DFT results

Task: estimate the DFT (PBE) result for a (001)-cut slab of ordered NiGe0.5Si0.5 (about 12 Å thick (on the ordered crystal's own axes)).
Answer: calculated Eg 0.00 eV

Task: estimate the DFT (PBE) result for the (001) surface of Fe2GeSi (P21) (13.8 Å film).
Answer: surface energy 1.79 J m⁻²

Task: estimate the HSE06@PBE result for the (001) facet of AgP2 (P21/c, No. 14) (14.2 Å film) (remark: doubtful: the step to a band edge, which was taken from another method's bands, may not hold here).
Answer: ionization energy 5.47 eV

Task: estimate the r2SCAN meta-GGA result for the (001) facet of alpha-cristobalite SiO2 (P41212, No. 92) (5.3 Å film).
Answer: ionization energy 7.91 eV
Measurements on SiO2 (amorphous) find an ionisation energy of 9.4 eV.

Task: estimate the DFT (PBEsol) result for YCuAs2 (P4/nmm, No. 129).
Answer: cell volume per atom 18.1 Å3/atom
In experiments on YCuAs2 (P4/nmm), the volume is 18.67 Å³/atom (293 K, diffraction).

Q: What does DFT (PBE) give for VCoSi (F-43m) (remark: doubtful)?
A: The static k value is 43.6.

Task: estimate the SevenNet-0+D3(BJ) (machine-learned potential) result for Cs3KBr2I2 (R-3m) (remark: doubtful: it relaxed to a cell whose proportions differ from the given one's by over 8%).
Answer: cell volume per atom 48.5 Å3/atom

Q: What does DFT (PBE) give for a neutral Zn antisite on the Mg site (ZnMg) (site 2 of 2) in MgZn2O3 (Cm, No. 8) (36-atom cell)?
A: The mean outward relaxation of the nearest neighbours around the defect is 0.015 Å and the maximum host-atom displacement is 0.025 Å.